Simulation summary

1. La2ScInN (P4/mmm): r2SCAN meta-GGA (remark: doubtful: the cell and its end members may not have kept one structure) mixing energy relative to Sc3InN and La3InN in the Pm-3m structure 96.53 meV atom⁻¹
2. SrHOI (P6_3mc, hexagonal): DFT (PBEsol) Debye temperature derived from elastic moduli 209.1 K
3. CaF2-type NiSi2, -0.75% biaxial strain in the (110) plane: DFT (PBEsol) (remark: without LO-TO splitting) highest phonon wavenumber at q = 0 (without LO–TO splitting) 342 cm-1
4. Ta2Co (I4/mcm), -2% biaxial strain in the (110) plane: EAM (force field) min. optical phonon freq. at Γ (imag. as negative) 58.72 cm-1
5. CaZrO3 (R3c): DFT (PBEsol) static ε_r 22.5; vs measured: CaZrO3 (perovskite, Pnma): static permittivity = 28 (ceramic)
6. Ba2LaFeO6 (Fm-3m, cubic), on the lattice of Ba2ScFeO6: DFT (PBEsol) (remark: doubtful: two programs disagree under PBEsol) computed band gap E_g 0.41 eV
7. TaGa2Al (I4/mmm, tetragonal): r2SCAN meta-GGA (remark: doubtful) phonon-limited in-plane resistivity ρ_ab at 300 K 52.55 μΩ·cm, phonon contribution to the c-axis resistivity at 300 K 19.51 μΩ·cm, electron-phonon coupling constant λ 0.133, electron MFP at 300 K 16.17 nm
8. YTi2N3 (I4/mmm, tetragonal), at 6 GPa: HSE06 hybrid DFT computed band gap E_g 0.00 eV
9. Mn3MoRu2 (P4/mmm, tetragonal): DFT (PBEsol) (remark: doubtful) bulk modulus B 237 GPa
10. InGa3As3N (Pm, monoclinic), +3.6% uniaxial strain along [001]: PET-MAD-S 1.6 (machine-learned potential) energy relative to the unstrained structure 9.376 meV atom⁻¹, σ (uniaxial, tension positive) 4.016 GPa
11. Ca3PBr3 (Pm-3m, cubic), -1.5% uniaxial strain along [001]: DFT-LDA computed minimum direct energy gap 1.253 eV
12. CoP2O6 (P-31m, trigonal), on the lattice of CoAs2O6: PET-OMat-S (machine-learned potential) (remark: without LO-TO splitting) highest phonon wavenumber at q = 0 (without LO–TO splitting) 760 cm-1
13. orthorhombic LaInO3: MACE-MPA-0 (machine-learned potential) E_form -2.68 eV/atom
14. AuCuSb (F-43m, cubic): rSCAN atomic volume 20.6 Å^3/atom
15. Al2PSb (Pmc2_1, orthorhombic), +2.4% uniaxial strain along [001]: HSE06 hybrid DFT computed band gap E_g 1.48 eV
16. Ag2InAlS2Se2 (P1, triclinic): DFT (PBEsol) bulk modulus B 60 GPa
17. Zn2PN3 (Cmc2_1, orthorhombic), -1% uniaxial strain along [100]: r2SCAN meta-GGA computed minimum direct energy gap 3.833 eV
18. Zr2SnPtSe8 (P3m1, trigonal), +3% biaxial strain in the (0001) plane, other dimensions held: HSE06+D3(BJ) computed minimum direct energy gap 1.067 eV, energy relative to the unstrained structure 21.32 meV atom⁻¹, average in-plane stress (tensile positive) 4.665 GPa
19. N3SO2F (Cc, monoclinic), at 1.5 GPa: r2SCAN+D3(BJ) (remark: doubtful: two programs disagree under rVV10) change in cell volume -8.925 %
20. Zn3Ag (P-6m2, hexagonal), on the lattice of Au3Ag: DFT (PBEsol) computed band gap E_g 0.00 eV; vs measured: unstrained Ag0.25Zn0.75 (alloy, P63/mmc): band gap = 0 eV (a metal, no gap)
21. CaO (P63mc): r2SCAN+rVV10 atomic volume 16.1 Å^3/atom; vs measured: CaO (Fm-3m): volume = 13.92 Å³/atom (300 K, diffraction)
22. HgZn4SeTe4 (Cm), -0.75% biaxial strain in the (001) plane: DSH computed minimum direct energy gap 1.620 eV
23. Ag2CuSn (Imm2, orthorhombic): PET-OMat-S (machine-learned potential) E_form 0.05 eV/atom
24. Na2MgC2O6 (R-3m): r2SCAN meta-GGA atomic volume 10.5 Å^3/atom; vs measured: Na2MgC2O6 (R-3): volume = 10.52 Å³/atom (diffraction)